Calculated properties

We ran r2SCAN on orthorhombic GaGd2Hf3N3 (space group Cmcm) and found that its cell volume per atom is 16.0 Å^3/atom.

We ran r2SCAN on Ca2ZrO4 (space group Pbam) and found that its cell volume per atom is 13.2 Å^3/atom.

When SnTe (space group R-3) is calculated with r2SCAN+rVV10, the cell volume per atom is 44.5 Å^3/atom. When SnTe (Fm-3m) is measured, the volume is 31.11 Å³/atom (diffraction).

We ran r2SCAN on cubic CuS2 (space group Pa-3) and found that its cell volume per atom is 16.1 Å^3/atom. As measured, CuS2 (Pa-3) has a volume of 16.17 Å³/atom (diffraction).